DFT results

Formula; Space group; Case; Method; Result; experimental value
YRuB2; Pnma; -; PBE; volume 13 Å³/atom; -
1.4-µm-thick InP doped at 3×10¹⁶ cm⁻³; -; -; PBEsol; energy above the binaries 0.0 meV per atom; -
HfO2: monoclinic HfO2 with 1 Mg and 1 O added, in charge state +2, structure b75328; -; -; PBEsol; energy from the start 1.68 eV; -
GaP grown at 1000 °C with anion share 0.67, incorporating 40% GaAs and 10^19.9 beryllium atoms per cm³; -; -; r²SCAN; "log10 of the holes per cm³ 19.90; log10 of the compensating charge per cm³ 15.7; log10 of the solubility per cm³ 20.33; supersaturation -0.238 eV"; -
Cd2PdF6; Cmce; start: r²SCAN; G0W0@r²SCAN; "least direct gap by G0W0 from r2SCAN 4.28 eV; excess of the least direct gap over the band gap by G0W0 from r2SCAN 0.00 eV"; -
cesium hexafluoroniobate (CsNbF6); R-3; -; r2SCAN; volume 18 Å³/atom; volume = 18.22 Å³/atom (diffraction)
Mo4Sb; P4/nmm; -; r2SCAN; volume 18 Å³/atom; -
ThCuGeP; P4/nmm; -; r2SCAN; net magnetic moment 0.0 μB/atom; -